According to GGA-PBEsol, HgMgS₂ (#8) has an enthalpy of formation of -0.77 eV per atom.
According to r2SCAN meta-GGA, Al₂CS (#115) has a hole eff. mass (directional harmonic avg.) of 0.489 m_e, an arithmetic mean of the Voigt and Reuss shear moduli of 75.09 GPa, a Young's modulus E in the Hill approximation of 187.2 GPa, a second-order elastic constant C11 of 265.0 GPa and a second-order elastic constant C12 of 21.72 GPa.
According to HSE06 hybrid DFT, ZnLa₃Mg₂ (#65) has a calculated band gap of 0.00 eV.
According to GGA-PBEsol, MgCd3Te4 (P-4m2) has an atomic volume of 34.0 Å^3/atom.
At the MACE-MPA-0+D3(BJ) (machine-learned potential) level, SbAlSe₃ (#160) shows a lowest zone-center optical phonon frequency (negative if imaginary) of 56.06 cm⁻¹.
According to GGA-PBEsol, TaK₃SeTe₃ (#160) has an enthalpy of formation of -0.81 eV per atom.
According to PET-OMat-S (machine-learned potential), CsRbH2S2 (Pm) (remark: without LO-TO splitting) has a highest optical phonon frequency at Γ of 2599 cm⁻¹.
At the r2SCAN meta-GGA level, BeCaF₄ (#88) shows an enthalpy of formation of -3.89 eV per atom.
At the r2SCAN+rVV10 level, Ru₃FeSi₄ (#229) (remark: doubtful: it includes the strain energy of another functional's geometry) shows an enthalpy of formation of -0.51 eV per atom.
At the r2SCAN meta-GGA level, Al₂ZnPtY (#107) shows a ρ_calc of 7.266 g cm⁻³, a nearest-neighbor distance averaged over all atoms of 2.613 Å, a lattice constant a of 4.100 Å, a c of 10.97 Å and an average distance from the Pt site to its 5 nearest neighbors of 2.489 Å.
According to PET-OMat-S (machine-learned potential), ceria (CeO₂) ((001) in-plane biaxial strain of -1.6%) has an atomic volume of 13.3 Å^3/atom. In experiments on unstrained CeO2 (Fm-3m), the volume is 13.18 Å³/atom (298 K, diffraction).
At the DFT-LDA level, Bi3SbSe6 (R3m) shows an enthalpy of formation of -0.34 eV per atom.
At the r2SCAN+D3(BJ) level, ZnAsSe₂S (#2) (constrained to the ZnPSe₂S lattice) shows a calculated band gap of 1.38 eV.
According to BEEF-vdW, WSiC₂ (#186) has a mean density of states in a window of roughly ±0.2 eV centred on E_F of 0.377 states/eV per atom.
According to r2SCAN meta-GGA, Cu₃IrHg₂ (#166) has an atomic volume of 15.2 Å^3/atom.
According to GGA-PBEsol, CuNiBa₂As₂ (#187) (remark: doubtful) has a ρ(300 K) of 36.6 uOhm cm.
According to HSE06+D3(BJ), Tl2O2ClI (Pmm2) (+1.2% biaxial strain in the (001) plane) has a calculated band gap of 0.72 eV.
At the DFT-LDA level, GaTiSi (#63) (at 3 GPa) shows a mean density of states in a window of roughly ±0.2 eV centred on E_F of 0.493 states/eV per atom.
At the MS2 level, Sr₂SH₂ (#139) shows an atomic volume of 19.0 Å^3/atom.
According to HSE06 hybrid DFT, AgLaSb₂ (#129) (remark: without LO-TO splitting) has a highest optical phonon frequency at Γ of 154 cm⁻¹. As measured, it has a highest zone-centre phonon of 151 cm⁻¹ (single crystal, 295 K, Raman).
According to GGA-PBEsol, HfLi₄S₄ (#121) has an atomic volume of 21.5 Å^3/atom.
According to HSE06 hybrid DFT, SnAlMn (#62) ((001) in-plane biaxial strain of -0.8%) has a lattice constant a of 6.458 Å, a lattice parameter b of 3.203 Å, a c of 8.694 Å, a ρ_calc of 7.411 g cm⁻³, a nearest-neighbor distance averaged over all atoms of 2.587 Å and a shortest Mn–X distance (X in the first shell) of 2.563 Å.
At the HSE06 hybrid DFT level, AlGaIn₄P₆ (#156) shows a calculated band gap of 1.52 eV.
According to rigid-ion Morse (force field), SrCaO2 (R-3m) has an atomic volume of 15.2 Å^3/atom.
According to ωB97X, TaTlK₂Se₄ (#121) ((001) in-plane biaxial strain of -3.6%, no out-of-plane cell relaxation) has a calculated lowest direct band-gap energy E_dir of 7.309 eV.
At the HSE06 hybrid DFT level, RhIrRuTa (#47) (constrained to the TaRuIrCo lattice) shows a mean density of states in a window of roughly ±0.2 eV centred on E_F of 0.419 states/eV per atom and a mean Fermi velocity ⟨v_F⟩ of 7.018 10⁵ m/s.
According to HISS, InRbSe (#63) has a m_e* of 0.13 m_e.
At the r2SCAN meta-GGA level, Ge₂N₂O (#44) ((001) in-plane biaxial strain of +0.8%) shows a calculated band gap of 3.04 eV.
At the optB88-vdW level, AgY (#63) shows a lowest zone-center optical phonon frequency (negative if imaginary) of 85.43 cm⁻¹.
According to GGA-PBEsol, Sc₃S₄ (#139) ((100) in-plane biaxial strain of +0.8%) has a dimensionless electron–phonon coupling λ_el-ph of 0.257 and a conduction-electron mean free path at 300 K of 9.554 nm.
According to DFT-LDA, half-Heusler HfIrAs (F-43m) has a calculated band gap of 0.00 eV.
According to r2SCAN meta-GGA, MnCrCaP₂ (#119) ((100) in-plane biaxial strain of -1.5%) has a total magnetic moment per atom of 0.86 μB per atom.